According to MGGAC, Ge2LaOs2 (I4/mmm) has a DOS near EF (about ±0.2 eV) of 0.524 states/eV per atom.
At the GGA-PBEsol level, KBaP (F-43m) (+2.4% biaxial strain in the (110) plane, other dimensions held) shows an effective mass of electrons of 0.25 m₀.
At the r²SCAN level, Al3Co8Fe4Si (Pm-3m) shows a formation enthalpy of -0.44 eV/atom.
At the r²SCAN+D3(BJ) level, C4N5S3 (P-1) shows a unit cell dimension a of 4.155 angstrom, a unit cell dimension b of 8.404 angstrom, a lattice parameter c of 9.912 angstrom, a ρ of 2.192 g/cc, a mean distance to the closest neighbouring atom of 1.427 angstrom and a d_min(S–first shell) of 1.620 angstrom. Experimentally, C4N5S3 (P-1) has a = 4.446, b = 8.407, c = 9.671 Å (single crystal, 293 K, single-crystal X-ray diffraction, on the paper's own axes).
At the SevenNet-0 (machine-learned potential) level, CoFeTa4V2 (P4/mmm) shows a formation enthalpy of -0.17 eV/atom.
According to r²SCAN, brookite titanium dioxide has an effective mass of electrons of 1.36 m₀. Experiment gives TiO2 (anatase, I41/amd) an electron mass of 1 m_e (smallest effective mass, slightly oxygen-deficient).
According to BEEF-vdW, Ge5In2Sn3Sr4Zn6 (Fmm2) (+1.5% biaxial strain in the (001) plane) has a calculated band-gap energy of 0.00 eV.
At the r²SCAN level, Cu2PbS4Zn (P-42m) shows a ρ of 5.308 g/cc, a mean distance to the closest neighbouring atom of 2.340 angstrom, a unit cell dimension a of 5.504 angstrom, a lattice parameter c of 5.451 angstrom and a ⟨d⟩ from the Pb site to its 4 NNs of 2.575 angstrom.
According to MS2, As4B2GaIn (P1) (+1.5% biaxial strain in the (001) plane) has a calculated band-gap energy of 0.40 eV.
At the PET-OMat-S (machine-learned potential) level, AlPtRhRu (F-43m) shows a cell volume per atom of 14.5 Å3/atom.
At the SCAN level, hafnium tetrachloride (P2/c) (-2% biaxial strain in the (001) plane) shows an effective mass of electrons of 2.43 m₀.
According to LDA, Fe3Mn (P4/mmm) has a DOS near EF (about ±0.4 eV) of 1.267 states/eV per atom, a spin polarization near the Fermi level of 34.81 % and a maximum atom-resolved spin moment of 2.172 Bohr magnetons.
At the GGA-PBEsol level, AgInIrMg (P-43m) shows a DOS near EF (about ±0.4 eV) of 0.360 states/eV per atom and a ΔE relative to the F-43m configuration of -5.665 meV atom⁻¹.
According to rSCAN, Al6AsNP4 (P3m1) has a cell volume per atom of 19.1 Å3/atom.
At the MACE-MPA-0 (machine-learned potential) level, Fe6NiPt (Fm-3m) (+1.5% biaxial strain in the (110) plane) shows a cell volume per atom of 12.4 Å3/atom.
At the N12 level, Co5In2Ni (R3m) (+2% biaxial strain in the (10-10) plane) shows a magnetic moment per atom of 0.99 Bohr magnetons per atom.
At the GGA-PBEsol level, Rb3KCa2Pb2 (Pm) (+1.5% biaxial strain in the (100) plane, other dimensions held) shows a ΔE vs. the undeformed cell of 1.264 meV atom⁻¹ and a mean in-plane stress (negative in compression) of 0.311 GPa.
According to GGA-PBEsol, AgSbSr2 (Fm-3m) has a bulk modulus K of 38 GPa.
According to mTASK, TiTaNiCu2 (P4/nmm) (-1.2% biaxial strain in the (110) plane) has a DOS near EF (about ±0.2 eV) of 0.431 states/eV per atom.
At the SCAN+rVV10 level, AuCaCuLa (F-43m) shows a calculated band-gap energy of 0.00 eV.
According to MS2, AlBiO6Pb2 (I4/m) (remark: doubtful: it includes the strain energy of another functional's geometry) has a formation enthalpy of -1.57 eV/atom.
At the HSE level, GeRu3Si2Zr3 (P-62c) shows a calculated band-gap energy of 0.00 eV.
At the GGA-PBEsol level, CoMn2O6V (R3) (remark: doubtful) shows a DOS near EF (about ±0.2 eV) of 0.444 states/eV per atom, a G_Hill of 70.98 GPa, a VRH-averaged elastic modulus E of 187.2 GPa, a maximum atom-resolved spin moment of 3.370 Bohr magnetons, a Poisson's ratio (Voigt–Reuss–Hill average) of 0.319 and a longitudinal wave velocity of the polycrystalline aggregate of 6.893 km/s.
According to GGA-PBEsol, Cs2H6MnNa (P-3m1) (+1.5% biaxial strain in the (0001) plane) has a strain perpendicular to the (0001) plane of 0.124 %.